Calculated properties

At the r²SCAN level, CSi7 (space group Pm, #6) shows a volume of 17.3 Å³/atom.
According to r²SCAN, ThAl4C4 (space group I4/m, #87) has a volume of 12.5 Å³/atom.
At the PET-OMat-S (machine-learned potential) level, CoCu5Sn6 (space group P-3m1, #164) (+2% uniaxial strain parallel to [1-100]) shows a volume of 19.0 Å³/atom.
At the PET-OMat-S (machine-learned potential) level, rutile germanium dioxide (under 5 GPa) shows a volume of 9.5 Å³/atom. Measurements on GeO2 (P42/mnm) at ambient pressure find a volume of 9.23 Å³/atom (diffraction).
According to PET-MAD-S 1.6 (machine-learned potential), thallium lead iodide (space group Pm-3m, #221) has a volume of 49.1 Å³/atom. Measurements on TlPbI3 (Cmcm) find a volume of 40.81 Å³/atom (diffraction).
According to SevenNet-l3i5 (machine-learned potential), niningerite (magnesium sulfide) (-1% uniaxial strain parallel to [001]) has a volume of 17.8 Å³/atom. In the lab, unstrained MgS (Fm-3m) shows a volume of 17.61 Å³/atom (diffraction).
At the PET-OMat-S (machine-learned potential) level, ordered Hf0.25Ti0.25Zr0.5S2 (space group C222, #21) (+3% (100) biaxial strain) shows a volume of 24.2 Å³/atom.
At the GGA-PBEsol level, Cs2PbCl3I3 (space group R3m, #160) shows a volume of 38.8 Å³/atom.
According to r²SCAN, InCuO (space group C2/c, #15) (under 10 GPa) has a volume of 15.3 Å³/atom.
At the LDA level, HfSiO4 (space group I41md) (at 15 GPa) shows a volume of 9.4 Å³/atom. As measured, HfSiO4 (I41/amd) at ambient pressure has a volume of 10.73 Å³/atom (diffraction).
At the MACE-MPA-0 (machine-learned potential) level, MnFe2Pd4Ni5 (space group Pmm2, #25) shows a volume of 13.0 Å³/atom.
At the SCAN level, zinc-blende mercury selenide shows a volume of 29.1 Å³/atom. As measured, HgSe (F-43m) has a volume of 27.98 Å³/atom (diffraction).